Ge₂SSe (P2₁/m)
functional: PBE
calculated VBM–CBM gap: 0.92 eV
measured: Ge2SSe (alloy, Pnma): band gap = 1.38 eV (polarised absorption and photoreflectance)

Al₂AsP (Pmc2₁)
functional: r2SCAN+D3(BJ)
calculated VBM–CBM gap: 2.02 eV

NiBi2 (C2/m), (001) surface, 5.5 Å film
functional: PBEsol
calculated VBM–CBM gap: 0.00 eV

rutile SnO₂ (P4₂/mnm)
functional: revPBE+D3(BJ)
calculated VBM–CBM gap: 0.56 eV
measured: band gap = 3.5 eV (n-type electrode)